{"formula": "1T-CrTe₂", "lab value": "saturation moment per atom = 0.5667 μB", "xc": "vdW-DF3-opt2", "magnetic moment [μB per atom]": 0.81}
{"formula": "GdRh", "sg": "Pm3̄m, No. 221", "lab value": "GdRh (phase not stated): saturation moment per atom = 3.3 μB (4.2 K)", "xc": "BLYP", "remark": "in its own antiferromagnetic order", "magnetic moment [μB per atom]": 0.00}
{"formula": "EuB₆", "sg": "Pm3̄m, No. 221", "lab value": "saturation moment per atom = 1 μB (cubic hexaboride)", "xc": "HSE", "magnetic moment [μB per atom]": 1.00}
{"formula": "calcite-type FeCO₃", "xc": "optB88-vdW", "remark": "in its own antiferromagnetic order", "magnetic moment [μB per atom]": 0.00}